DFT results

crystal	symmetry	method	mean atomic volume [Å3/atom]	experiment
monoclinic HfNbCoSi2	C2/m	r²SCAN	14.7	-
tetragonal PrAgSb2	P4/nmm	MACE-MPA-0 (machine-learned potential)	26.4	-
CrB-type tantalum monoboride	-	GGA-PBEsol	11.1	volume = 11.21 Å³/atom (diffraction)
monoclinic Ge3SnSiC3	Cm	GFN1-xTB (tight binding)	14.9	-
Nb2WCrC2	P4mm	r²SCAN	12.3	-
orthorhombic Zr3GeO	Cmcm	GGA-PBEsol	16.3	-
rhombohedral Zn4SSe2Te	R3m	MACE-MPA-0 (machine-learned potential)	24.3	-
orthorhombic SrCa3Au8Al4	Imm2	GGA-PBEsol	20.9	-